Calculated properties

- monoclinic CuScCl$_4$ (P2/m, no. 10): PBE+D3(BJ) volume 22 A^3/atom
- double perovskite Ba2FeMoO6 (Fm-3m), at 4.5 GPa: PET-OMat-S (machine-learned potential) volume 13 A^3/atom [experiment: Ba2FeMoO6 (Fm-3m) at ambient pressure: volume = 13.13 Å³/atom (diffraction)]
- trigonal Mo$_2$S$_3$Se (P3m1, no. 156): GFN1-xTB (tight binding) (remark: doubtful: it relaxed to a cell whose proportions differ from the given one's by over 8%) volume 18 A^3/atom
- monoclinic Ga$_4$As$_3$Sb (Cm, no. 8): PET-OMAD-S (machine-learned potential) volume 24 A^3/atom